DFT results

crystal & space group & case & functional & remark & result & expt. \\
\hline
Al4CaBaSe4Te4 & C222, orthorhombic & -0.75% strain applied along the [010] axis & EV93 & - & reciprocal of the direction-averaged inverse hole effective mass 0.691 m₀ & - \\
C10H10F6IN2P & C2/m, monoclinic & under biaxial strain of -1% in the (100) plane & r2SCAN+D3(BJ) & doubtful & reciprocal of the direction-averaged inverse hole effective mass 1.692 m₀ & - \\
TaIr3 & R-3m & - & DFT-PBEsol & - & incompressibility 356 GPa & - \\
CdTa2 & I4/mmm, tetragonal & - & DFT-PBEsol & - & density of states within about 0.2 eV of the Fermi energy 1.117 states/eV per atom; average band velocity magnitude at EF 3.141 10⁵ m/s & - \\
calcium iridate (CaIrO3) & P6322, hexagonal & under 2 GPa pressure & mBEEF & - & density of states within about 0.2 eV of the Fermi energy 0.548 states/eV per atom & - \\
FeCaF5 & Immm, orthorhombic & - & DFT-PBEsol & doubtful: it relaxed to a cell whose proportions differ from the given one's by over 8% & total magnetic moment per atom 0.0 μB/atom & - \\
rhombohedral antimony & - & [11-20]–[0001] shear strain: +4.5% & r2SCAN+D3(BJ) & - & mean nearest-neighbor separation 2.903 Å; shortest Sb–X distance (X in the first shell) 2.903 Å; largest Sb–ligand distance in the first coordination shell 2.935 Å & - \\
α-PbO2-type GeO2 & Pbcn & - & PET-OMAD-S (machine-learned potential) & - & average volume per atom 9 Å³/atom & GeO2 (P42/mnm): volume = 9.20 Å³/atom (diffraction) \\
Mn2CaO5 & Pmmn, orthorhombic & +2% strain applied along the [001] axis & AM05 & - & total magnetic moment per atom 0.0 μB/atom & - \\
carbon dioxide (CO2) & P42/mnm, tetragonal & under 6 GPa pressure & DFT-r2SCAN & doubtful: it includes the strain energy of another functional's geometry & ΔH relative to Cmce -0.970 meV per atom & - \\
RbMnSe2 & C2/c & - & SevenNet-0 (machine-learned potential) & - & formation enthalpy -0.8 eV/atom & - \\
Si5Ge4Sn & Imm2, orthorhombic & +2.4% strain applied along the [001] axis & DFT-PBEsol & doubtful: the gap is so narrow that the bands may be crossed or inverted & calculated lowest direct bandgap 0.059 eV & - \\
Mn2B3 & Cmcm, orthorhombic & ferromagnetic (001) planes stacked antiferromagnetically & DFT-PBEsol & - & total magnetic moment per atom 0.0 μB/atom & - \\
GeSi5 & P-3m1, trigonal & -2% strain applied along the [0001] axis & Tersoff (force field) & without LO-TO splitting & highest optical phonon frequency at Γ 543 1/cm & - \\
Hf2NbSe2Te4 & P3m1 & - & r2SCAN+D3(BJ) & - & density of states within about 0.2 eV of the Fermi energy 0.371 states/eV per atom & - \\
Sn2SiGeO8 & Pmma, orthorhombic & - & DD-r2SCANH & - & calculated bandgap 4.7 eV & - \\